DFT results

Si4TaTi3 in Pmmm, orthorhombic / PET-MAD-S 1.6 (machine-learned potential) / volume 14.8 Å³ per atom
D03-ordered triiron aluminide, at 12 GPa / PBE / volume 11.1 Å³ per atom
SnSi3C4 in P-43m, +1% uniaxial strain along [111] / PBE / volume 11.9 Å³ per atom
Cu2O2Pb in I41/amd, tetragonal / PBE / volume 15.6 Å³ per atom; vs measured: Cu2O2Pb (C2/c): volume = 15.08 Å³/atom (diffraction)
LiSbSe2 in Cm, monoclinic / LDA / volume 22.3 Å³ per atom
N2ScY in P3m1, trigonal, [0001] axis strained uniaxially by +3% / PBE / volume 13.4 Å³ per atom
stannic oxide in C2, monoclinic, ε_biax = +2% in the (001) plane / rigid-ion Morse (force field) / volume 32.2 Å³ per atom; vs measured: unstrained SnO2 (P42/mnm): volume = 11.97 Å³/atom (diffraction)
Co6Ge5SiTi in P6mm, hexagonal, [0001] axis strained uniaxially by -0.75% / PBEsol / volume 12.3 Å³ per atom
RuCoCu4Al6 in P2/m / LDA / volume 13.2 Å³ per atom
hexagonal close-packed zinc, [0001] axis strained uniaxially by -1% / PET-OMat-S (machine-learned potential) / volume 15.0 Å³ per atom; vs measured: unstrained Zn (P63/mmc): volume = 15.21 Å³/atom (diffraction)
pyrochlore bismuth ruthenate / LDA / volume 12.0 Å³ per atom
F2IrP2Pt in P3m1, trigonal, at 1.5 GPa / rev-vdW-DF2 / volume 16.0 Å³ per atom
NbSbO5 in Cc, -2.4% biaxial strain in the (001) plane / PBE / volume 11.9 Å³ per atom
AlCTa3 in Pm-3m, cubic / revPBE / volume 15.9 Å³ per atom
F6HgPb in P4/mmm, tetragonal / r²SCAN+D3(BJ) / volume 20.8 Å³ per atom
Ba3NaO6V in R-3c, rhombohedral / PBE+U / volume 16.1 Å³ per atom
HfS4Sn in Cmmm, orthorhombic, ε_biax = -1.6% in the (001) plane / MACE-MPA-0 (machine-learned potential) / volume 22.6 Å³ per atom
KMo3Te3 in P63/m / LDA / volume 24.7 Å³ per atom
Mn3O8V in Pmmm, orthorhombic / PBE / volume 9.6 Å³ per atom
CoGe2Ni in Pmn21, orthorhombic, ε_biax = -1% in the (001) plane / LDA / volume 12.4 Å³ per atom
MgZn2Se3 in P3m1 / PBEsol / volume 23.6 Å³ per atom
copper cobaltite in R3m, rhombohedral, [0001] axis strained uniaxially by +3% / MACE-MPA-0 (machine-learned potential) / volume 10.1 Å³ per atom
cubic BaFeO3 in Pm-3m, cubic, ε_biax = -0.5% in the (001) plane / PBEsol / volume 11.7 Å³ per atom; vs measured: unstrained BaFeO3 (R3m): volume = 13.08 Å³/atom (293 K, diffraction)
rock-salt GaP in Fm-3m / PET-OMat-S (machine-learned potential) / volume 17.2 Å³ per atom; vs measured: GaP (F-43m): volume = 20.24 Å³/atom (diffraction)